{"compound": "Mg7Au", "space_group": "Fm-3m", "system": "neutral N interstitial, 64-atom cell, Au-rich", "method": "GGA-PBEsol", "remark": "doubtful: the cell's symmetry or starting geometry may have kept it from a lower structure", "defect formation energy [eV]": -1.38}
{"compound": "Sn3Ge9Si2", "space_group": "#1", "method": "GGA-PBEsol", "density of states within about 0.4 eV of the Fermi energy [states/eV per atom]": 0.064}
{"compound": "Cu2NiCo4", "space_group": "#160", "method": "r²SCAN", "formation enthalpy [eV/atom]": 0.06}
{"compound": "BaTeS3", "space_group": "#62", "system": "(001) slab, 22.0 Å film", "method": "r²SCAN", "surface energy [J m-2]": 0.29}
{"compound": "alpha-PbO2-type SnO2", "system": "Mo_Sn defect, 1 in 8", "method": "HSE06", "calculated largest eigenvalue gap in the neighborhood of the Fermi level [eV]": 2.015, "calculated electronic gap between occupied and empty levels [eV]": 1.260, "net spin magnetization integrated over the cell [μ_B]": 2, "maximum atom-resolved spin moment [μ_B]": 1.250, "measured": "SnO2 (Pbcn): band gap = 3.74 eV (film, optical transmission)"}
{"compound": "Ge5Si", "space_group": "#12", "system": "(100) slab, 11.9 Å film, hydrogen-capped", "method": "HSE06", "calculated min. direct gap [eV]": 1.495, "excess energy per unit surface area vs. the bulk and free H2 molecules [J m-2]": 0.263}
{"compound": "RhKO2", "space_group": "#166", "system": "N_O defect, 7.14% N", "method": "TASK", "remark": "doubtful", "calculated largest eigenvalue gap in the neighborhood of the Fermi level [eV]": 1.040}
{"compound": "Pb3BeS4", "space_group": "#215", "method": "GGA-PBEsol", "reflectance R at λ = 589 nm [%]": 26.69, "n(589 nm)": 2.727, "imaginary part of the refractive index at 589 nm": 0.994, "n(193 nm)": 1.212, "imaginary part of the refractive index at 193 nm": 1.822}
{"compound": "ordered InAs0.2Sb0.8", "space_group": "#82", "system": "(100) slab, 5.1 Å film", "method": "HSE06", "ionization potential (IP) [eV]": 4.67}
{"compound": "VCl3", "space_group": "#148", "method": "rev-vdW-DF2", "average volume per atom [Å³/atom]": 21.8, "measured": "volume = 22.62 Å³/atom (diffraction)"}
{"compound": "Ru2Ag3LiO6", "space_group": "#12", "system": "(010) slab, 4.4 Å film", "method": "HSE06", "remark": "doubtful: it includes the strain energy of another functional's geometry", "surface energy [J m-2]": 1.30}
{"compound": "NbTiPbBaO6", "space_group": "#139", "method": "GGA-PBEsol", "formation enthalpy [eV/atom]": -2.72}
{"compound": "Zr3Ti2NbNi9", "space_group": "Cm", "method": "MACE-MPA-0 (machine-learned potential)", "formation enthalpy [eV/atom]": -0.27}
{"compound": "WBa3O6", "space_group": "#148", "method": "PET-MAD-S 1.6+D3(BJ) (machine-learned potential)", "Voigt–Reuss–Hill shear modulus [GPa]": 25.43, "Hill-averaged Young's modulus [GPa]": 69.99, "elastic stiffness c11 [GPa]": 135.7, "elastic stiffness c12 [GPa]": 70.70, "elastic stiffness c13 [GPa]": 76.06, "elastic stiffness c33 [GPa]": 130.1}
{"compound": "IrTe5", "space_group": "#12", "system": "(010) slab, 10.2 Å film", "method": "r²SCAN+SOC", "density of states within about 0.2 eV of the Fermi energy [states/eV per atom]": 0.510}
{"compound": "ZnFrI3", "space_group": "#36", "method": "HSEsol", "calculated band gap Eg [eV]": 4.04}
{"compound": "CoFe5Mn2", "space_group": "#156", "system": "(11-20) slab, 6.1 Å film", "method": "GGA-PBEsol", "remark": "doubtful", "net magnetic moment μ [μB per atom]": 1.05}
{"compound": "ordered In0.6Al0.4Sb", "space_group": "#44", "system": "(100) slab, 9.0 Å film", "method": "HSEsol", "calculated band gap Eg [eV]": 1.27}
{"compound": "SiO2", "space_group": "#14", "system": "(001) slab, 4.1 Å film", "method": "AM05", "remark": "doubtful: it includes the strain energy of another functional's geometry", "surface energy [J m-2]": 0.62, "measured": "SiO2 (amorphous): mean surface energy = 0.26 J/m² (296 K, total surface energy (enthalpy), heat of solution)"}
{"compound": "Ti4CN3", "space_group": "#65", "system": "F_N defect (site 1 of 2), 16.7% F", "method": "GGA-PBEsol", "density of states within about 0.4 eV of the Fermi energy [states/eV per atom]": 0.356}
{"compound": "MnTi19Ge14", "space_group": "#149", "method": "r²SCAN", "lattice constant a [Å]": 7.661, "lattice parameter c [Å]": 10.61}
{"compound": "MgGeP2", "space_group": "#115", "system": "Se_P defect, 1 in 16", "method": "r²SCAN", "calculated electronic gap between occupied and empty levels [eV]": 0.000}
{"compound": "PtRuNb14", "space_group": "#65", "system": "neutral H_i defect, 32-atom cell", "method": "r²SCAN", "max. displacement of host atoms [Å]": 0.073}
{"compound": "MnNaCs2H6", "space_group": "#164", "system": "neutral V_Na defect, 60-atom cell", "method": "GGA-PBEsol", "net spin magnetization integrated over the cell [μ_B]": 13, "maximum atom-resolved spin moment [μ_B]": 2.004}
{"compound": "Ti2Co3Sn2", "space_group": "R3m", "system": "Pd substituting for Co (site 3 of 3), 1 in 12", "method": "PET-OMat-S (machine-learned potential)", "energy of substitution [eV]": -0.04}
{"compound": "In2MgSr3", "space_group": "#123", "system": "(110) slab, 11.5 Å film", "method": "HSE06", "remark": "doubtful", "density of states within about 0.2 eV of the Fermi energy [states/eV per atom]": 0.612}
{"compound": "SrSnO3", "space_group": "Cmcm", "system": "(110) surface, 9.2 Å film", "method": "GGA-PBEsol", "ionization potential (IP) [eV]": 5.17, "measured": "SrSnO3 (Pnma): ionisation energy = 7.923 eV (film, 11 nm, in situ UPS)"}
{"compound": "Ag2Au3", "space_group": "#139", "system": "neutral Ag_i defect, 25-atom cell, Ag-rich", "method": "r²SCAN", "defect formation energy [eV]": 3.52}
{"compound": "Si3C", "space_group": "#146", "system": "neutral V_C defect (site 1 of 3), 48-atom cell", "method": "EV93", "calculated largest eigenvalue gap in the neighborhood of the Fermi level [eV]": 0.337, "calculated electronic gap between occupied and empty levels [eV]": 0.000}
{"compound": "PtSrO3", "space_group": "#63", "method": "GGA-PBEsol", "K0 [GPa]": 160}
{"compound": "Al3Au2PtZr2Hf", "space_group": "#38", "system": "Ni_Au defect, 1 in 8", "method": "r²SCAN", "energy of substitution [eV]": 0.30}
{"compound": "Ta5Si3", "space_group": "#69", "system": "Cu_Si defect (10-fold site), 1 in 12", "method": "r²SCAN", "lattice constant a [Å]": 9.235, "b lattice parameter [Å]": 9.235, "lattice parameter c [Å]": 11.86, "avg. dopant–NN distance (10 neighbors) [Å]": 2.766, "ΔV_atom/V_atom [%]": 0.071}